Computed values

r2SCAN gives Ta5Hf2 [I4/mmm] a near-Fermi-level density of states (DOS, window half-width ≈ 0.2 eV) of 1.410 states/eV per atom.
v2-sregTM predicts that In$_3$GaBAs$_5$ [No. 160] has a near-Fermi-level density of states (DOS, window half-width ≈ 0.2 eV) of 0.042 states/eV per atom.
PBEsol gives Bi$_2$ScS$_4$Cl [No. 12] a transverse sound velocity v$_t$ of the polycrystalline aggregate of 2.336 km s⁻¹ and a Θ$_D$ (elastic) of 274.6 K.
MS1 gives TiVIr6 [P-6m2] a near-Fermi-level density of states (DOS, window half-width ≈ 0.2 eV) of 0.598 states/eV per atom.
SG4 predicts that HfTaSi$_4$C$_6$ [No. 8] has a V/N of 11.6 Å^3/atom.
Experiment gives Ca6SiGeO2 (alloy, Pnma) a band gap of 0.84 eV (diffuse reflectance). HISS predicts that Ca$_6$SiGeO$_2$ [No. 123] has a theoretical min. direct gap of 0.702 eV, a polycrystalline shear modulus in the Voigt-Reuss-Hill approximation of 57.84 GPa, an isotropic Young's modulus in the Voigt–Reuss–Hill (VRH) scheme of 134.3 GPa, an elastic constant C$_{11}$ of 143.6 GPa, an elastic constant C$_{12}$ of 27.14 GPa and an elastic constant C$_{13}$ of 27.16 GPa.
In experiments on unstrained La2NiO4 (K2NiF4 type, I4/mmm), the band gap is 4.0 eV. vdW-DF-cx gives high-temperature tetragonal La$_2$NiO$_4$ ([100]–[001] shear strain: +3.6%) (remark: not the ground state) a theoretical E$_g$ of 0.00 eV.
PBEsol predicts that VFeCoPt [Pmmm] (remark: doubtful) has a formation energy of -0.33 eV per atom.
PBEsol predicts that Fe$_2$TeS$_6$ [No. 136] has a magnetization M of 0.36 μB per atom.
GFN1-xTB (tight binding) predicts that TiVN$_2$ [No. 12] (under uniaxial strain of +0.75% in the [001] direction) has a ΔE vs. the undeformed cell of 0.214 meV atom⁻¹ and a uniaxial stress (+ tensile, − compressive) of 1.270 GPa.
r2SCAN gives MgLa$_2$SiO$_6$ [No. 148] a V/N of 11.0 Å^3/atom.
HSE06 predicts that Sr$_4$SeTe$_3$ [No. 65] has a longest Te bond length in the first coordination shell of 3.367 Å.
HSE06 gives Hg3Pb2S2Te3 [Cm] a theoretical min. direct gap of 1.314 eV.
mBJ gives InAl$_2$Sb$_3$ [No. 44] ([010]–[100] shear strain: +1.5%) a hole effective mass (harmonic mean over directions) of 0.201 m_0.
PBEsol gives CoFe$_5$ [No. 38] (remark: doubtful) a longest Co bond length in the first coordination shell of 2.454 Å.
PBEsol gives YGaN$_2$ [No. 156] a Θ$_D$ (elastic) of 371.3 K.
PBEsol+DMFT gives FeTi$_2$Si$_2$ [No. 71] a maximum dynamically screened moment of a d shell in the paramagnetic state of 0.325 μB, a largest instantaneous d-electron local moment of 1.747 μB and a quasi-particle mass in units of the bare band mass of 1.314.
When Na2O (Fm-3m) is measured, the density is 2.395 g/cm³. PBEsol gives Na$_2$O [No. 62] a density of 2.601 g/cm3, an average nearest-neighbour interatomic distance of 2.345 Å, an a of 6.057 Å, a unit-cell parameter b of 3.701 Å, a cell length c of 7.060 Å and a mean radius of the first coordination shell around the sodium site of 2.390 Å.
HSE06 predicts that Mn$_2$PtPdNi$_2$ [No. 123] (at 4 GPa) has a theoretical E$_g$ of 0.00 eV.
r²SCAN+rVV10 gives Sn$_5$S$_7$ [No. 164] (under biaxial strain of -1.6% in the (0001) plane) a V/N of 22.9 Å^3/atom.
MN15 predicts that Pb$_2$NiF$_6$ [No. 164] has a theoretical E$_g$ of 7.13 eV.
vdW-DF-cx gives epsilon-Ti$_2$N (under uniaxial strain of -4.5% in the [001] direction) a near-Fermi-level density of states (DOS, window half-width ≈ 0.2 eV) of 0.479 states/eV per atom.
HSE06 predicts that CaCrCl$_6$ [No. 148] has a lowest zone-centre optic mode frequency (negative when imaginary) of 82.45 cm⁻¹.
MS1 predicts that SnC$_2$N$_2$Se$_2$ [No. 2] (at 3 GPa) (remark: doubtful) has a CBM effective mass of 1.01 m_0.